- ZrHfGe2O8 [Pmmm]: optB88-vdW V/N 11.4 Å³/atom
- SrRuO3 (SRO) [C2/m], (100)-plane biaxial strain: -2%: PBE V/N 13.0 Å³/atom; vs observed: unstrained SrRuO3 (Pnma): volume 12.08 Å³/atom (diffraction)
- HgZnO2 (mercury zinc oxide) [P3m1]: SevenNet-l3i5 (machine-learned potential) V/N 15.2 Å³/atom
- ZnSiN2 [R-3m], -1% biaxial strain in the (0001) plane: SevenNet-l3i5 (machine-learned potential) V/N 8.7 Å³/atom